GdThIr2H4 [Amm2] / r²SCAN / volume per atom 13 Å3/atom
aluminogermanate sodalite Na4Al3Ge3O12Cl / r²SCAN / volume per atom 16 Å3/atom; vs measured: volume = 16.08 Å³/atom (diffraction)
Li3Pd [Fm-3m] / r²SCAN / volume per atom 14 Å3/atom; vs measured: volume = 14.80 Å³/atom (diffraction)
RaTa2N4 [I4/mmm] / r²SCAN / volume per atom 18 Å3/atom